DFT results

At the HSE06 hybrid DFT level, MgCdGe$_{2}$As$_{4}$ (I-4) (under 1 GPa) shows a volume of 24.6 Å^3/atom.
At the r2SCANh level, CdZn$_{2}$Te$_{3}$ (P3m1) (under 1.5 GPa) shows a theoretical lowest direct band-gap energy E$_{dir}$ of 2.014 eV.
At the r2SCAN meta-GGA level, CaGeF$_{6}$ (R-3) shows a Voigt–Reuss–Hill shear modulus of 17.84 GPa, a Hill-averaged Young's modulus of 35.65 GPa, an elastic stiffness coefficient c$_{11}$ of 31.53 GPa, an elastic stiffness coefficient c$_{12}$ of -13.84 GPa and an elastic stiffness coefficient c$_{13}$ of 13.01 GPa.
According to DFT-LDA, LaCoP (I4$_{1}$md) (-0.8% (001) biaxial strain) has a density of states within about 0.2 eV of the Fermi energy of 0.975 states/eV per atom, a strain energy E$_{s}$ of 1.327 meV/atom and an average in-plane stress (tensile positive) of -1.613 GPa.
At the r2SCAN meta-GGA level, L12 Pt$_{3}$In (Pm-3m) shows a calculated density of 17.97 g/cm³, a mean nearest-neighbor separation of 2.839 Å, a length of lattice vector a of 4.014 Å and a mean distance d$_{avg}$ of the 12 nearest atoms from the In site of 2.839 Å. Measurements on it find a density of 18.33 g/cm³ (yixunite) and a = 3.988 Å (diffraction).
At the optPBE-vdW level, LaZrCo2Ge2 (P-3m1) shows a density of states within about 0.2 eV of the Fermi energy of 0.746 states/eV per atom.
According to TPSS, B20 PtAl (+2.4% strain applied along the [111] axis) has a density of states within about 0.2 eV of the Fermi energy of 0.214 states/eV per atom, a strain energy E$_{s}$ of 5.145 meV/atom and a uniaxial stress σ (positive in tension) of 4.621 GPa.
At the DD-RSH-CAM level, SrZnO$_{2}$ (Pnma) shows a theoretical lowest direct band-gap energy E$_{dir}$ of 5.411 eV. In the lab, SrZnO2 (Pnma) shows a band gap of 3.95 eV (nanostructure, optical absorption edge).
At the HSE06 hybrid DFT level, ZnHg$_{3}$SSe$_{2}$Te (Pmm2) shows an E$_{form}$ of -0.40 eV/atom.
According to DFT-LDA, MgHg4SeTe4 (Imm2) (remark: doubtful: it includes the strain energy of another functional's geometry) has an E$_{form}$ of -0.27 eV/atom.
According to vdW-DF-cx, α-MoCl$_{3}$ has a theoretical band-gap energy of 1.12 eV.
According to DFT-LDA, CuPSe (Pmn2$_{1}$) (remark: doubtful: it includes the strain energy of another functional's geometry) has an E$_{form}$ of -0.02 eV/atom.